compound & symmetry & case & functional & remark & result & experiment \\
\hline
Sn2GeSe6 & C2/m & sheet, 2 layers & PBEsol+D3(BJ) & - & VBM depth below vacuum 5.8 eV & - \\
BiSbSe3 & - & neutral Sb vacancy in a sheet, 35-atom cell, from the pure elements & WC & doubtful: it includes the strain energy of another functional's geometry & formation enthalpy 2.6 eV & - \\
trigonal SrCd2PSb & No. 156 & (11-20) facet, 6.8 Å film & vdW-DF-cx & - & calculated band gap Eg 0.5 eV & - \\
rhombohedral BiRuO3 & No. 161 & - & DFT-PBE & - & Voigt–Reuss–Hill shear modulus 53.72 GPa; polycrystalline Young's modulus (Hill) 143.4 GPa; C11 268.6 GPa; C12 186.2 GPa; C13 98.77 GPa; C33 138.1 GPa & - \\
PtNi4Al5 & P4/mmm & (110) surface, 6.1 Å film & DFT-PBEsol & - & density of states within about 0.2 eV of the Fermi energy 0.465 states/eV per atom & - \\
orthorhombic Ni2GeSi & No. 26 & (010) facet, 11.2 Å film & DFT (LDA) & doubtful: it includes the strain energy of another functional's geometry & surface formation energy 2.4 J/m^2 & - \\
IrSn2 & Fm-3m & (111) surface, 7.3 Å film & DFT-r2SCAN & doubtful: it includes the strain energy of another functional's geometry & surface formation energy 0.8 J/m^2 & - \\
rhombohedral Ge4TeSe3 & No. 160 & - & DFT-PBE & - & hole effective mass mh* harmonically averaged over directions 0.299 m_e; Voigt–Reuss–Hill shear modulus 21.31 GPa; polycrystalline Young's modulus (Hill) 52.91 GPa; C11 86.07 GPa; C12 23.88 GPa; C13 22.32 GPa & - \\
CsRbTiF6 & P3m1 & - & PET-MAD-S 1.6+D3(BJ) (machine-learned potential) & - & lowest q = 0 optical phonon frequency ν_opt (minus sign if imaginary) 62.24 cm⁻¹ & - \\
tetragonal Cd2ZnSSe2 & No. 119 & (100) facet, 8.4 Å film & DFT-r2SCAN & - & surface formation energy 0.4 J/m^2 & - \\
ilmenite-type magnesium metasilicate & - & - & PBE0@PBE & - & calculated band gap Eg 8.4 eV & MgSiO3 (enstatite, Pbca): band gap 8.8 eV (300 K, normal-incidence specular reflectance) \\
TaAsP & C2/m & (010) surface, 10.0 Å film & DFT-r2SCAN & - & work function Φ 4.7 eV & - \\
vacancy-ordered double perovskite cesium hexabromostannate & - & (111) facet, 6.2 Å film & PET-OMat-S (machine-learned potential) & - & surface formation energy 0.0 J/m^2 & - \\
SbGaSe2Te & - & sheet & PBE+D3(BJ) & doubtful & VBM depth below vacuum 4.4 eV & - \\
B2 NiAl & Pm-3m & (110) surface, 12.1 Å film & DFT-PBE & - & work function Φ 4.8 eV & work function 4.81 eV (CsCl structure (B2), (110) face, photoemission low-energy cutoff) \\
hexagonal BAs (boron arsenide) & No. 194 & nanosheet, 4 layers & DFT-r2SCAN & - & calculated band gap Eg 0.2 eV & bulk BAs (cubic, F-43m): band gap 1.81 eV \\